Computed values

At the DFT (PBE) level, VSnS2Se2 (C2/m) shows a density of states within about 0.2 eV of the Fermi level of 0.556 states/eV per atom, a spin polarisation near the Fermi level of 48.16 % and a largest spin moment on one atom of 0.862 μB.

At the r2SCAN+SOC level, the ordered In0.5Ga0.5As0.5Sb0.5 (11-20) surface (R3m) (8.5 Å film) shows an electron affinity of 3.9 eV.

According to DFT (PBEsol), the alpha-quartz SiO2 (0001) surface (P3221) (7.3 Å film) has a calculated band gap of 3.6 eV. Measurements on bulk SiO2 (P3121) find a band gap of 8.6 eV (XPS valence edge plus core-level electron energy loss onset).

At the r2SCAN+rVV10 level, V substituting for W in WMoTe4 (Cm) (1 in 6) (remark: doubtful: it includes the strain energy of another functional's geometry) shows a substitution energy of -0.6 eV.

According to DFT (PBEsol), the (11-20) surface of Zn2STe (P3m1) (6.1 Å film) has a calculated smallest direct gap of 2.197 eV.

At the r2SCAN+SOC level, the (11-20) surface of WMo2C3 (P-6m2) (5.8 Å film) (remark: doubtful: it includes the strain energy of another functional's geometry) shows a surface energy of 3.8 J/m2.

At the DFT (PBEsol) level, Li2CuW2O8 (P-1) shows a largest spin moment on one atom of 0.568 μB. In experiments on it, the ordered moment is 0.65 μB (for Cu, 1.5 K, neutron powder diffraction).

At the DFT (LDA) level, a two-dimensional crystal of TiS2 (P-3m1) (4 layers) shows a work function of 6.1 eV.

At the DFT (PBEsol) level, the (100) surface of ZrTiCoSi2 (I-4m2) (7.5 Å film) shows a net moment of 0.1 μB/atom.

According to PBE+D4, neutral interstitial H (H_i) in NaH6TeO6F (R3) (30-atom cell) has a calculated widest gap near the Fermi level of 1.908 eV and a calculated gap between filled and empty levels of 0.000 eV.

At the DFT (PBE) level, the Hf2ZrC3 (10-10) surface (P-3m1) (5.7 Å film) shows a density of states within about 0.2 eV of the Fermi level of 0.669 states/eV per atom.

At the PBE+D3(BJ) level, a two-dimensional crystal of NbS2 (P63/mmc) (2 layers) shows a calculated band gap of 0.0 eV. In experiments on bulk NbS2 (P63/mmc), the band gap is 0 eV (a metal, no gap).

According to DFT (PBEsol), a two-dimensional crystal of AlBN2 has an ionization energy of 5.3 eV.

According to DFT (LDA), a neutral missing Ga atom (v_Ga) (4-fold site) in Ga2CS (R3m) (28-atom cell) has a largest shift of a host atom of 0.325 Å.

According to DFT (PBEsol), ordered PtS0.5Se0.5Te (P3m1) has a density of states within about 0.2 eV of the Fermi level of 0.319 states/eV per atom.

According to r2SCAN+D3(BJ), a neutral Hf vacancy in Hf2ZrSe6 (C2/m) (27-atom cell) (remark: doubtful: the cell, or its vacuum, may be too small for this result) has a mean outward shift of the defect site's first shell of neighbours of -0.003 Å and a largest shift of a host atom of 0.709 Å.

According to PBE+D3(BJ), a neutral missing Se atom (v_Se) (next to 2 Bi and 4 Sb) in ordered BiSbSe1.5Te1.5 (P1) (30-atom cell) has a calculated widest gap near the Fermi level of 0.353 eV and a calculated gap between filled and empty levels of 0.353 eV.

At the PET-OMat-S (machine-learned potential) level, a neutral Ge-on-Si antisite (site 5 of 5) in SiGe (Imm2) (30-atom cell, Ge-rich) shows a defect formation energy of 0.0 eV.

At the DFT (LDA) level, neutral interstitial Te (Te_i) in PdTe2 (Pa-3) (24-atom cell, Te-rich) (remark: doubtful: it includes the strain energy of another functional's geometry) shows a defect formation energy of 1.8 eV.

According to DFT (r2SCAN), ScOs2 (P63/mmc) has a volume of 17 Å³/atom.

According to CHGNet 0.3.0 (machine-learned potential), anatase HfO2 has a volume of 14 Å³/atom. In the lab, HfO2 (P21/c) shows a volume of 11.53 Å³/atom (diffraction).

According to SevenNet-l3i5 (machine-learned potential), the CrNb2CN2 (001) surface (Immm) (4.6 Å film) has a surface energy of 1.9 J/m2.

According to DFT (PBE), the TaW2 (001) surface (Fmmm) (6.7 Å film) (remark: doubtful: it includes the strain energy of another functional's geometry) has a surface energy of 3.4 J/m2.

At the DFT (PBEsol) level, the (11-20) surface of Si2CGe (P3m1) (5.2 Å film) shows a mean distance to the nearest neighbour of 2.059 Å, a distance between the film's outermost nuclei of 4.698 Å and a shortest distance between two atoms of 1.804 Å.